First-principles data

Li4Ag4SO3 (space group Imm2) by GGA-PBEsol → calculated bandgap 1.08 eV
HgSbS3 (space group P-1), sheet, 1 layer by PBE+D3(BJ) → average nearest-neighbor distance 2.387 Å, geometric thickness (center to center of the outermost atoms) 5.199 Å, cell parameter a 6.475 Å, lattice parameter b 6.495 Å
Al$_3$P$_2$As (space group P3m1), neutral interstitial copper atom, 24-atom cell by HSE (remark: doubtful) → calculated widest band gap in the vicinity of the Fermi level 1.691 eV, M$_{tot}$ per cell 0.500 Bohr magnetons, maximum atom-resolved spin moment 0.014 Bohr magnetons
Zr$_4$AlPb intermetallic (space group P-6m2), (11-20) surface, 5.0 Å film by GGA-PBEsol → surface energy σ 1.50 J m⁻²
iron nickel phosphide (Fe$_3$NiP$_2$) (space group Pmn2$_1$), (100) surface, 3.5 Å film by WC (remark: doubtful: it includes the strain energy of another functional's geometry) → surface energy σ 2.34 J m⁻²
InGa2N3 (space group P3m1), neutral In-on-Ga antisite (site 4 of 4), 36-atom cell, from the pure elements by SevenNet-0 (machine-learned potential) → formation enthalpy 1.07 eV
ferroelectric LiTaO3 (space group R3c), (11-20) surface, 5.1 Å film by HSE06@PBE → calculated bandgap 5.67 eV [expt.: bulk LiTaO3 (R3c): band gap = 4.53 eV (powder, diffuse reflectance)]
Si2CGe (space group R3m), (11-20) surface, 5.2 Å film by GGA-PBE → surface energy σ 0.62 J m⁻²
zincblende magnesium telluride by GGA-PBE → average electron effective mass 0.17 m0
half-Heusler NbRuSb, (110) surface, 4.4 Å film by r²SCAN → electron affinity χ 4.10 eV
AlBN$_2$, sheet by GGA-PBE → average two-dimensional elastic modulus E$_{2D}$ 148.8 N/m
Zn2Al3 (space group Immm) by GGA-PBEsol → ΔE$_f$ 0.03 eV per atom
cesium mercury fluoride (CsHgF$_3$) (space group P4/mmm), under +2% of biaxial strain in the (001) plane by GGA-PBE → cell parameter a 4.766 Å, lattice parameter c 4.588 Å
tetragonal germanium oxide, (001) surface, 5.8 Å film by MACE-MPA-0 (machine-learned potential) → surface energy σ 0.89 J m⁻²
ordered MgIn$_2$Sb$_{0.5}$As$_{0.5}$ (space group Cc) by PET-OMat-S (machine-learned potential) → incompressibility 28 GPa
ordered Sc$_{0.5}$In$_{0.5}$N (space group Pmmn) by WC → calculated direct band gap 1.881 eV
AlCu$_3$ intermetallic, (111) film, about 8 Å thick by optB88-vdW → workfunction 4.87 eV
tetragonal hafnium dioxide, (100) surface, 3.6 Å film by GGA-PBE → electron affinity χ 2.29 eV [expt.: HfO2 (phase not stated): electron affinity = 2.5 eV]
GeS$_2$ (germanium(IV) sulfide), indium substituting for germanium in a sheet, 8.33% In by LDA → workfunction 5.52 eV
ordered Mg$_{0.25}$Hg$_{0.25}$Zn$_{0.5}$S (space group P3m1) by HSE → calculated widest band gap in the vicinity of the Fermi level 1.972 eV, calculated HOMO-LUMO energy gap ΔE$_{HL}$ 1.972 eV
CaAl2Si2, (11-20) film, about 8 Å thick, with Y for the outermost Ca by HSE (remark: doubtful: this k-mesh is coarse for a metal) → workfunction 3.84 eV
indium aluminum nitride (In$_5$AlN$_6$) (space group P31m), (10-10) surface, 5.2 Å film by GGA-PBEsol → surface energy σ 1.57 J m⁻²
rhombohedral Bi (space group R-3m), (0001) surface, 7.7 Å film by LDA → calculated bandgap 0.00 eV [expt.: bulk Bi (R-3m): smallest direct gap = 0.01 eV (0 K, L-point gap of a semimetal, indirect band overlap)]
ordered Mg$_{0.5}$Zn$_{0.5}$Se (space group P3m1), (11-20) surface, 8.2 Å film by GGA-PBEsol → surface energy σ 0.39 J m⁻²